Rb4Ge(P2S6)2 (C2/c)
functional: MS2
E_f: -0.76 eV atom⁻¹

Li2ZnGe (F-43m)
functional: r2SCAN+D4
E_f: -0.36 eV atom⁻¹

GdPdBi (F-43m)
functional: r2SCAN+rVV10, corrected for spin-orbit coupling
E_f: -0.99 eV atom⁻¹

scheelite-type SrMoO4 (I41/a)
functional: r2SCAN0
E_f: -2.72 eV atom⁻¹
expt.: formation enthalpy -1561.1 kJ/mol (298 K)

hexagonal VSi2
functional: BEEF-vdW, with its ensemble's spread
E_f: -0.47 eV atom⁻¹
expt.: formation enthalpy -122 kJ/mol, or -0.422 eV/atom (298 K, Knudsen effusion mass spectrometry)

L21 Cu2NiSn
functional: RPBE
E_f: 0.06 eV atom⁻¹
expt.: Cu2NiSn (alloy, Fm-3m): formation enthalpy -56.39 kJ/mol (298 K, tin solution drop calorimetry)

Heusler Ni2TaAl
functional: PBE
E_f: -0.47 eV atom⁻¹

LaNiC2 (Amm2)
functional: LDA
E_f: -0.30 eV atom⁻¹

trirutile ZnTa2O6
functional: r2SCAN+D3
E_f: -2.80 eV atom⁻¹

tausonite (SrTiO3)
functional: HSE06
E_f: -3.28 eV atom⁻¹
expt.: formation enthalpy -1672.4 kJ/mol (298 K)

apatite Ca5(PO4)3F
functional: SCAN
E_f: -3.29 eV atom⁻¹
expt.: formation enthalpy -13744 kJ/mol for Ca10(PO4)6F2, or -3.3916 eV/atom (apatite, 298.15 K)

AlVTe2O8 (P2_1/c)
functional: optB86b-vdW
E_f: -1.96 eV atom⁻¹